Cr47C48Se (P-62m, No. 189), non-spin-polarized by r2SCAN -> computed band gap 0.00 eV
caesium trivanadate (P2_1/m, No. 11) by DD-RSH-CAM with spin-orbit coupling -> computed band gap 5.07 eV
yttrium uranium oxide (YU2O7) (I4, No. 79) by r2SCAN -> computed band gap 0.58 eV
magnesium mercury selenide (Mg3Hg2Se5) (I-4m2, No. 119) by G0W0 with spin-orbit coupling -> computed band gap 1.64 eV
Nb2OF8 (P2/c) by HSE06 -> computed band gap 6.38 eV
calcium zinc oxide (Ca5ZnO6) (C2/m, No. 12) by HSE06 -> computed band gap 5.16 eV
zinc-blende beryllium polonide (F-43m, No. 216) by r2SCAN+rVV10 -> computed band gap 1.88 eV
copper tantalum oxide (CuTaO3) (C2/m, No. 12) by HSE06 -> computed band gap 2.92 eV; vs measured: CuTaO3 (R-3c): band gap = 2.23 eV (powder, diffuse reflectance)
AgAlTeS (Cc, No. 9) by HSE06 -> computed band gap 2.43 eV
intermetallic Ba2Ca2Bi3 (C2/m, No. 12) by HSE06 -> computed band gap 0.86 eV
silver ruthenium fluoride (AgRuF7) (P2_1/c, No. 14) by HSE06 -> computed band gap 2.67 eV
Sc2GeSe (R-3m, No. 166) by HSE06 -> computed band gap 0.00 eV
GeTeSe (P2_1/m, No. 11) by HSE06 -> computed band gap 0.00 eV
K2ZrGe2O7 (C2/c, No. 15) by HSE06 -> computed band gap 5.94 eV
calcium copper chromium sulfide (Ca7Cu16CrS16) (C2/m, No. 12) by r2SCANh -> computed band gap 1.23 eV
magnesium thioaluminate (Imma, No. 74) by DD-RSH-CAM -> computed band gap 3.09 eV; vs measured: MgAl2S4 (Pnma): band gap = 4.33 eV (single crystal, 13 K, optical absorption)